DFT results

[PET-MAD-S 1.6 (machine-learned potential)] B5P2AsBiSb (P1): volume per atom = 14.7 Å3/atom
[PET-OMat-S (machine-learned potential)] lead selenide (P63/mmc): volume per atom = 30.1 Å3/atom [observed: PbSe (Fm-3m): volume = 28.71 Å³/atom (diffraction)]
[r2SCAN] rock-salt scandium monosulfide (Fm-3m): volume per atom = 17.8 Å3/atom [observed: volume = 17.23 Å³/atom (diffraction)]
[HSE06] half-Heusler TiCoAs: volume per atom = 14.1 Å3/atom